Within r²SCAN+rVV10, Nb2PdSe6 in C2/m is found to have a V/N of 22.2 Å3/atom.
Pt3CaP in P4mm was studied in DFT-r2SCAN, where its V/N equals 17.5 Å3/atom.
In experiments on ZrP (Fm-3m), the volume is 18.30 Å³/atom (diffraction). ZrP in Fm-3m was studied in DFT-PBE, where its V/N equals 18.5 Å3/atom.
RuBaSb3 in I4mm was studied in r²SCAN+rVV10, where its V/N equals 26.4 Å3/atom.
Within DFT-r2SCAN, Al2Sc2SiC3O2 in P3m1 is found to have a V/N of 11.4 Å3/atom.
Sr3MoO6 in R-3 was studied in DFT-r2SCAN, where its V/N equals 14.9 Å3/atom.
Within DFT-r2SCAN, Al5CoY in P4/mmm is found to have a V/N of 17.1 Å3/atom.
Within DFT-PBEsol, HgCsSiTe3 in P-1 is found to have a V/N of 35.7 Å3/atom.
In experiments on KH2PO3S (Cm), the volume is 14.40 Å³/atom (293 K, diffraction). KH2PO3S in Cm was studied in DFT-r2SCAN, where its V/N equals 14.4 Å3/atom.
MoWSe2S2 in P-6m2 was studied in r²SCAN+D4, where its V/N equals 19.4 Å3/atom.
Within DFT-PBEsol, LaPdSi in P213 is found to have a V/N of 21.9 Å3/atom.
Within DFT-r2SCAN, La5DyAl2 in Amm2 is found to have a V/N of 30.2 Å3/atom.
Within r²SCAN+rVV10, TlPt2Se3 in R-3m is found to have a V/N of 23.8 Å3/atom.
Within r²SCAN+rVV10, CaAuAl in Pnma is found to have a V/N of 21.0 Å3/atom.
AlInPt in Cmce was studied in DFT-r2SCAN, where its V/N equals 19.0 Å3/atom.
Within DFT-r2SCAN, HfSrRb2O4 in I-4 is found to have a V/N of 22.0 Å3/atom.
Experiment gives V2C (Pbcn) a volume of 10.99 Å³/atom (diffraction). Within DFT-r2SCAN, V2C in Pnnm is found to have a V/N of 10.8 Å3/atom.
Within DFT-r2SCAN, SnCuYS3 in Cmcm is found to have a V/N of 21.2 Å3/atom.
Within r²SCAN+rVV10, Ag3Cs2BH4 in R3m is found to have a V/N of 23.1 Å3/atom.
NaCaP in F-43m was studied in r²SCAN+rVV10, where its V/N equals 25.5 Å3/atom.
Within DFT-r2SCAN, TaSnSe2 in P-6m2 is found to have a V/N of 23.6 Å3/atom.
Measurements on SeCl4 (C2/c) find a volume of 27.18 Å³/atom (diffraction). SeCl4 in I41/amd was studied in DFT-r2SCAN, where its V/N equals 34.6 Å3/atom.
Within r²SCAN+rVV10, TiSiN2F in R3m is found to have a V/N of 10.8 Å3/atom.
Within DFT-PBE, CsTlTe in P63mc is found to have a V/N of 48.0 Å3/atom.